27R-SiC (space group R3m), uniaxial [1-100] strain of +2% by EDIP (force field) → volume 10.5 A^3/atom [experiment: unstrained SiC (27-layer polytype, R3m): volume 10.34 Å³/atom (diffraction)]
SrIn2SbP (space group P63mc), uniaxial [0001] strain of +1% by rev-vdW-DF2 → volume 31.1 A^3/atom
NaCl-type LiF by DFT (PBE) → volume 8.4 A^3/atom [experiment: volume 8.17 Å³/atom (diffraction)]
Cu6AlPb (space group Pmm2) by PET-OMAD-S (machine-learned potential) → volume 13.4 A^3/atom
gallium aluminum arsenide (Ga5AlAs6) (space group Cm), +0.5% biaxial strain parallel to (001) by DFT (PBE) → volume 24.1 A^3/atom
intermetallic Ti2W5 (space group Fmmm), uniaxial [100] strain of -1% by PET-OMAD-S (machine-learned potential) → volume 15.6 A^3/atom
L12 Fe3Pt (space group Pm-3m), +1.2% biaxial strain parallel to (001) by MACE-MPA-0 (machine-learned potential) → volume 13.1 A^3/atom [experiment: unstrained Fe3Pt (Pm-3m): volume 14.49 Å³/atom (diffraction)]
tantalum rhenium molybdenum sulfide (Ta2ReMoS8) (space group Pmm2) by DFT (LDA) → volume 17.2 A^3/atom
Cd6S2Se3Te (space group P31m), uniaxial [0001] strain of +2.4% by DFT (PBEsol) → volume 28.2 A^3/atom
zirconium titanium molybdenum nitride (ZrTi2MoN4) (space group R3m), +2.4% biaxial strain parallel to (10-10) by DFT (PBEsol) → volume 10.3 A^3/atom
lead calcium molybdenum oxide (Pb2CaMoO6) (space group Fm-3m) by PET-MAD-S 1.6 (machine-learned potential) → volume 14.2 A^3/atom
lead titanium tantalum oxide (Pb2TiTaO6) (space group Pmm2), pressure: 1.5 GPa by DFT (PBE) → volume 13.1 A^3/atom
AlB5N3P3 (space group P3m1) by rev-vdW-DF2 → volume 13.2 A^3/atom
C5Si (space group P3m1) by DFT (PBEsol) → volume 7.2 A^3/atom
Ta4VCN4 (space group Cm), uniaxial [001] strain of +3% by PET-MAD-S 1.6 (machine-learned potential) → volume 10.7 A^3/atom
fcc Co, moments aligned ferromagnetically by DFT (PBEsol) → volume 10.4 A^3/atom [experiment: Co (Fm-3m): volume 11.17 Å³/atom (diffraction)]